Computed values

compound  space group  case  method  remark  calculated bandgap [eV]  experiment
ordered Ge2.5Si0.5N4  R-3m, rhombohedral  -  DFT (LDA)  -  2.05  -
Ta4AlC3 MAX phase  -  -2.4% isotropic strain within the (0001) plane  DFT-PBEsol  -  0.00  unstrained Ta4AlC3 (β, P63/mmc): band gap 0 eV (metallic, no gap)
Li2ZnZrH8  P-1, triclinic  5 GPa  PBE0  -  3.47  -
Sc2Ga2Al3N7  Cm, monoclinic  -1.2% isotropic strain within the (001) plane  DFT-PBEsol  -  1.99  -
Cs2PtI6  Fm-3m  +2.4% biaxial strain in the (111) plane  HSE06@PBE  -  1.35  unstrained Cs2PtI6 (Fm-3m): optical gap 1.3 eV (powder, UV-vis-NIR with integrating sphere)
ordered Sn0.5Ge0.5O  P4/nmm, tetragonal  +1.5% isotropic strain within the (001) plane  HSE06@PBE  -  1.91  -
monoclinic Ga2O3  -  -  r2SCAN+rVV10  -  2.56  band gap 4.8 eV (approximate)
ordered Zr0.75Ti0.25O2  Pmm2, orthorhombic  -  HSE03  -  3.99  -
KBiNb2O6  Fm-3m  -  LAK  -  0.00  -
ScAlN2  P4/mmm  +1% biaxial strain in the (110) plane  r2SCANh  -  1.84  -
Hf2GeSiO8  P3m1  -  HSE06@PBE  -  5.49  -
cubic perovskite CsCaCl3  Pm-3m  +3% biaxial strain in the (110) plane  HSEsol  -  6.30  -
ZnTe  -  -  PBE+D3(BJ)  -  1.32  band gap 2.2 eV (sphalerite)
HfV  R-3m, rhombohedral  -  DFT-r2SCAN  -  0.00  -
HfSnO4  P2_1/c, monoclinic  +1% axial strain in the [001] direction  DFT-PBEsol  -  2.52  -
ordered SnSe0.25Te0.75  P4/mmm, tetragonal  -1.5% isotropic strain within the (001) plane  DFT-HSE06  doubtful: the step to a band edge, which was taken from another method's bands, may not hold here  0.00  -
Ti2SiPb  P-6m2  -  DFT-PBE  -  0.00  -
Li3SbS4  P-43m, cubic  -  PBEsol0  -  4.45  -
MoSeTe  P-6m2, hexagonal  -  PBE+rVV10L  -  0.58  -
t-ZrO2  -  -  DFT (LDA)  -  3.94  band gap 5.8 eV (tetragonal)
VMoN2  P4/mmm  on the lattice of HfMoN2  DFT-HSE06  doubtful  0.00  -
BaPbHf2O6  P4/mmm, tetragonal  10 GPa  HSE06@PBE  -  5.04  -
perovskite KMgF3  Pm-3m  +1% biaxial strain in the (001) plane  GW (G0W0@LDA)  -  11.55  -
ordered ZnS0.5Se0.5  Cm, monoclinic  +5.4% [001]/[010] shear strain  HSE06@PBE  -  2.67  -